Pb4Te3Se [No. 221], +2% uniaxial strain parallel to [110] | GGA-PBEsol | ρ_calc 8.312 g/cm^3 | nearest-neighbor distance averaged over all atoms 3.175 Å | shortest center-to-vertex distance in the Se coordination polyhedron 3.175 Å | distance from Se to its farthest first-shell neighbor 3.187 Å | average transverse strain -0.656 %
W3ZrS4Se4 [No. 156] | PBE+D3(BJ) | ρ_calc 7.719 g/cm^3 | nearest-neighbor distance averaged over all atoms 2.497 Å | a-axis length 3.295 Å | c 24.87 Å | ⟨dNN⟩ (Zr site, 6-fold coordination) 2.571 Å
tungsten tin sulfide (WSnS4) [No. 164] | r2SCAN+D3(BJ) | ρ_calc 5.921 g/cm^3 | nearest-neighbor distance averaged over all atoms 2.494 Å | a-axis length 3.366 Å | c 24.63 Å | ⟨dNN⟩ (Sn site, 6-fold coordination) 2.535 Å
NiGe (nickel germanide) [No. 198] | GGA-PBE | ρ_calc 8.220 g/cm^3 | nearest-neighbor distance averaged over all atoms 2.474 Å | a-axis length 4.734 Å | ⟨dNN⟩ (Ge site, 7-fold coordination) 2.537 Å
tantalum niobium sulfide (TaNbS5) [No. 74] | GGA-PBE | ρ_calc 4.134 g/cm^3 | nearest-neighbor distance averaged over all atoms 2.344 Å | a-axis length 4.840 Å | unit-cell edge length b 9.484 Å | c 15.20 Å | S-site bond distance averaged over the first neighbor shell 2.442 Å
magnesium lead oxide (MgPbO2) [No. 99] | rev-vdW-DF2 | ρ_calc 6.249 g/cm^3 | nearest-neighbor distance averaged over all atoms 2.104 Å | a-axis length 3.993 Å | ⟨dNN⟩ (Mg site, 4-fold coordination) 2.024 Å
TbTe [I4/mmm] | GGA-PBE (remark: not the ground state) | ρ_calc 7.691 g/cm^3 | nearest-neighbor distance averaged over all atoms 3.137 Å | a-axis length 4.437 Å | c 6.285 Å | ⟨dNN⟩ (Te site, 6-fold coordination) 3.139 Å
Li2CO3 (lithium carbonate) [No. 12] | GGA-PBE | ρ_calc 2.168 g/cm^3 | nearest-neighbor distance averaged over all atoms 1.556 Å | a-axis length 8.696 Å | unit-cell edge length b 4.894 Å | c 5.429 Å | lattice parameter β (conventional cell) 101.6 deg [observed: Li2CO3 (monoclinic, C2/c): density = 2.11 g/cm³]
lead zinc selenide (Pb3ZnSe4) [No. 156] | GGA-PBEsol | ρ_calc 6.402 g/cm^3 | nearest-neighbor distance averaged over all atoms 2.702 Å | a-axis length 4.112 Å | c 17.77 Å | ⟨dNN⟩ (Pb site, 4-fold coordination) 2.950 Å
4H-silicon carbide [No. 186], initialized in the P63mc phase | GGA-PBEsol | ρ_calc 3.221 g/cm^3 | nearest-neighbor distance averaged over all atoms 1.885 Å | a-axis length 3.078 Å | c 10.08 Å | minimum Si–neighbor distance d_min 1.883 Å [observed: density = 3.22 g/cm³ (4H, 298 K, from lattice parameters), a = 3.081, c = 10.085 Å (4H)]
cadmium lead selenide (CdPb4Se5) [No. 119] | GGA-PBEsol | ρ_calc 6.075 g/cm^3 | nearest-neighbor distance averaged over all atoms 2.852 Å | a-axis length 4.603 Å | c 34.48 Å | ⟨dNN⟩ (Cd site, 4-fold coordination) 2.677 Å
yttrium gallium nitride (YGaN2) [No. 123] | GGA-PBEsol | ρ_calc 6.231 g/cm^3 | nearest-neighbor distance averaged over all atoms 2.305 Å | a-axis length 3.285 Å | c 4.610 Å | ⟨dNN⟩ (Ga site, 6-fold coordination) 2.317 Å
FeSi-type AlPt | r²SCAN | ρ_calc 12.71 g/cm^3 | nearest-neighbor distance averaged over all atoms 2.604 Å | a-axis length 4.877 Å | ⟨dNN⟩ (Al site, 7-fold coordination) 2.610 Å [observed: density = 12.8 g/cm³ (X-ray), a = 4.855 Å (B20)]
tin tungsten oxide (SnWO5) [No. 107] | r²SCAN | ρ_calc 4.871 g/cm^3 | nearest-neighbor distance averaged over all atoms 1.860 Å | a-axis length 5.297 Å | c 9.294 Å | ⟨dNN⟩ (Sn site, 5-fold coordination) 1.985 Å
cadmium manganese selenide (CdMnSe2) [No. 156] | GGA-PBEsol | ρ_calc 5.133 g/cm^3 | nearest-neighbor distance averaged over all atoms 2.539 Å | a-axis length 4.220 Å | c 6.824 Å | ⟨dNN⟩ (Mn site, 4-fold coordination) 2.529 Å
TiTaPt2Si4 [P2/m] | GGA-PBE | ρ_calc 9.947 g/cm^3 | nearest-neighbor distance averaged over all atoms 2.538 Å | a-axis length 4.852 Å | unit-cell edge length b 3.501 Å | c 7.186 Å | lattice parameter β (conventional cell) 90.03 deg
HfGeO4 (hafnium germanate) [No. 13] | GGA-PBE | ρ_calc 8.164 g/cm^3 | nearest-neighbor distance averaged over all atoms 1.921 Å | c 5.043 Å | ⟨dNN⟩ (Ge site, 6-fold coordination) 1.932 Å
intermetallic Fe2PtNi [No. 47] | GGA-PBEsol | ρ_calc 12.47 g/cm^3 | nearest-neighbor distance averaged over all atoms 2.481 Å | a-axis length 2.613 Å | unit-cell edge length b 3.614 Å | c 5.151 Å | ⟨dNN⟩ (Ni site, 12-fold coordination) 2.554 Å
CaI2 [P42/mnm] | r²SCAN | ρ_calc 3.788 g/cm^3 | nearest-neighbor distance averaged over all atoms 3.134 Å | a-axis length 7.431 Å | c 4.667 Å | ⟨dNN⟩ (I site, 3-fold coordination) 3.143 Å [observed: CaI2 (P-3m1): density = 3.96 g/cm³ (288 to 298 K)]
HfSi (hafnium monosilicide) [No. 225] | GGA-PBEsol | ρ_calc 9.175 g/cm^3 | nearest-neighbor distance averaged over all atoms 2.654 Å | a-axis length 5.308 Å | minimum Hf–neighbor distance d_min 2.654 Å [observed: HfSi (FeB type, Pnma): density = 10.27 g/cm³]
BaTiO3 (barium titanate) [No. 38] | GGA-PBE | ρ_calc 5.715 g/cm^3 | nearest-neighbor distance averaged over all atoms 2.069 Å | a-axis length 3.982 Å | unit-cell edge length b 5.808 Å | c 5.859 Å | O-site bond distance averaged over the first neighbor shell 1.927 Å [observed: a = 3.99, b = 5.669, c = 5.682 Å (diffraction, on the paper's own axes); BaTiO3 (phase not stated): density = 5.9873 g/cm³ (powder, X-ray density, calcined at 900 C, X-ray diffraction)]
TaMoS2Se2 [Pm] | PBE+D3(BJ) | ρ_calc 7.277 g/cm^3 | nearest-neighbor distance averaged over all atoms 2.469 Å | a-axis length 5.709 Å | unit-cell edge length b 3.300 Å | c 6.364 Å | lattice parameter β (conventional cell) 108.3 deg
SnCd3Se2Te2 [No. 12] | GGA-PBEsol | ρ_calc 7.056 g/cm^3 | nearest-neighbor distance averaged over all atoms 2.852 Å | a-axis length 13.82 Å | unit-cell edge length b 4.184 Å | c 7.201 Å | lattice parameter β (conventional cell) 100.6 deg
intermetallic AgCuSn2 [No. 164] | GGA-PBEsol | ρ_calc 8.348 g/cm^3 | nearest-neighbor distance averaged over all atoms 2.661 Å | a-axis length 4.215 Å | ⟨dNN⟩ (Ag site, 8-fold coordination) 2.810 Å
Al2Se3 (aluminum selenide) [No. 12] | GGA-PBE | ρ_calc 4.231 g/cm^3 | nearest-neighbor distance averaged over all atoms 2.439 Å | a-axis length 16.46 Å | unit-cell edge length b 3.832 Å | c 7.424 Å | lattice parameter β (conventional cell) 102.8 deg [observed: Al2Se3 (wurtzite, P63mc): density = 3.9 g/cm³]
GeSb2Te4 [I-4m2] | GGA-PBEsol | ρ_calc 6.393 g/cm^3 | nearest-neighbor distance averaged over all atoms 2.966 Å | a-axis length 6.014 Å | c 11.87 Å | ⟨dNN⟩ (Ge site, 6-fold coordination) 2.975 Å [observed: GeSb2Te4 (stable, layered, R-3m): density = 6.467 g/cm³ (calculated from lattice parameters)]
WRu [P4/mmm] | GGA-PBE | ρ_calc 15.77 g/cm^3 | nearest-neighbor distance averaged over all atoms 2.757 Å | a-axis length 2.791 Å | c 3.851 Å | ⟨dNN⟩ (W site, 14-fold coordination) 2.923 Å
LaPbAlTiO6 [F-43m], +1% uniaxial strain along [001] | GGA-PBEsol | ρ_calc 7.515 g/cm^3 | nearest-neighbor distance averaged over all atoms 2.067 Å | shortest center-to-vertex distance in the Ti coordination polyhedron 1.942 Å | distance from Ti to its farthest first-shell neighbor 1.963 Å | average transverse strain -0.292 %
Si3P4 [No. 176] | GGA-PBE | ρ_calc 2.255 g/cm^3 | nearest-neighbor distance averaged over all atoms 2.259 Å | a-axis length 9.799 Å | c 3.686 Å | ⟨dNN⟩ (P site, 3-fold coordination) 2.264 Å
cadmium magnesium telluride (Cd4MgTe5) [No. 44] | GGA-PBE | ρ_calc 5.194 g/cm^3 | nearest-neighbor distance averaged over all atoms 2.839 Å | a-axis length 4.656 Å | unit-cell edge length b 23.25 Å | c 6.570 Å | ⟨dNN⟩ (Mg site, 4-fold coordination) 2.818 Å
yttrium aluminum nitride (Y2AlN3) [No. 186] | GGA-PBEsol | ρ_calc 4.458 g/cm^3 | nearest-neighbor distance averaged over all atoms 2.064 Å | a-axis length 3.619 Å | c 16.21 Å | ⟨dNN⟩ (Y site, 4-fold coordination) 2.213 Å
CrSi (chromium monosilicide) [No. 194], AFM, alternating (11-20) planes | GGA-PBE | ρ_calc 3.948 g/cm^3 | nearest-neighbor distance averaged over all atoms 2.298 Å [observed: CrSi (B20, P213): density = 5.38 g/cm³]